Computed values

Calculations on Ca2TiPbO6 [Fm-3m] with SevenNet-0 (machine-learned potential) yield a formation energy of -2.29 eV/atom.
With DFT-PBEsol, we obtain for FeNiP [No. 6] (+2% biaxial strain in the (010) plane, other dimensions held) a net magnetic moment of 0.39 μB/atom.
With PBE+U, we obtain for NaCuMnF₆ [No. 102] a formation energy of -2.52 eV/atom.
Calculations on Ni5Cu3In4 [P3m1] (+2% uniaxial strain along [0001]) with AM05 yield a density of states within about 0.4 eV of the Fermi level of 0.554 states/eV per atom.
With DFT-PBE, we obtain for ZrTi2N3 [P-3m1] (-0.75% uniaxial strain along [0001]) a lattice constant a of 3.098 Å, a lattice constant c of 7.509 Å, a density of 6.090 g/cm³, a mean distance to the nearest neighbour of 2.167 Å, a shortest distance from N to its first shell of neighbours of 2.148 Å and a longest distance from N to its first shell of neighbours of 2.254 Å.
Calculations on WMoS₂Se₂ [No. 187] (+1.5% uniaxial strain along [1-100], other dimensions held) with r²SCAN+D3(BJ)-ATM yield a mean electron effective mass of 0.40 m_e.
Calculations on Cd₆Se₅Te [No. 8] (+2.25% biaxial strain in the (010) plane) with DFT-PBEsol yield a volume of 29.8 Å³/atom.
With r²SCAN+rVV10, we obtain for SnO [No. 31] (remark: doubtful: it includes the strain energy of another functional's geometry) an energy relative to the Cmc21 structure of -51.62 meV/atom.
Calculations on BaZrS₃ [No. 194] with HSEsol yield a calculated band gap of 0.63 eV. In the lab, BaZrS3 (distorted perovskite, Pnma) shows a band gap of 1.81 eV (ceramic, 300 K, photoluminescence).
Calculations on Re₃B [No. 63] with rSCAN yield a volume of 12.3 Å³/atom. As measured, it has a volume of 12.21 Å³/atom (diffraction).
Calculations on LaScAl₂O₆ [No. 44] (+1.5% uniaxial strain along [001]) with DFT-PBE yield an energy relative to the unstrained cell of 2.148 meV/atom and a uniaxial stress, positive in tension of 4.543 GPa.
With HSE06@PBE, we obtain for CaZn₃O₄ [No. 38] (-2% biaxial strain in the (010) plane) a calculated band gap of 3.05 eV.
With GLLB-SC, we obtain for AlGaO₃ [No. 148] (+3% biaxial strain in the (0001) plane) a mean electron effective mass of 0.35 m_e.
With PBE+D3(BJ), we obtain for 1T-HfSe2 [P-3m1] (+1.5% biaxial strain in the (0001) plane) a mean electron effective mass of 0.47 m_e.
With PW91, we obtain for Ta2NbMoCo8 [P3m1] a net magnetic moment of 0.37 μB/atom.
With DFT-r2SCAN, we obtain for Sc₂TeSe [No. 166] (on the lattice of Bi2TeSe) (remark: doubtful) a mean Fermi velocity of 2.374 10⁵ m/s.